crystal, symmetry, system, measured, theory, mean atomic volume [A^3/atom]
Na₆Cd₇S₁₀, Cm, -, -, r2SCAN+rVV10, 23.2
Ba₆La₂Fe₄O₁₅, Cc, -, -, r2SCAN, 16.1
Fe₂Be, I4/mmm, -, -, r2SCAN, 10.4
TaNiTe₂, Pmna, -, -, r2SCAN+rVV10, 22.7
TiPo, P6₃/mmc, spin-restricted, TiPo (P63/mmc): volume 22.66 Å³/atom (diffraction), r2SCAN, 23.6
Mg₃Zr₃N, Fd-3m, -, -, r2SCAN+rVV10, 18.5
zinc selenide (ZnSe), -, -, volume 22.55 Å³/atom (diffraction), r2SCAN+rVV10, 22.5
Sr8Cr7MoO32, P1, -, -, r2SCAN, 14.5
orthorhombic chrome carbide, -, -, volume 9.02 Å³/atom (diffraction), r2SCAN, 8.9
o-zirconium(IV) nitride, -, -, Zr3N4 (I-43d): volume 10.94 Å³/atom (diffraction), r2SCANh, 12.3
Zn₁₂Ge₅O₂₀(CO₄), P1, -, -, r2SCANh, 12.7
BiCuPtS2, Cmc21, -, -, r2SCAN, 20.0